Computed values

According to DFT (r2SCAN), silver tetraiodomercurate [P-42m, #111] has a volume of 38.5 Å³/atom. Experimentally, it has a volume of 36.41 Å³/atom (diffraction).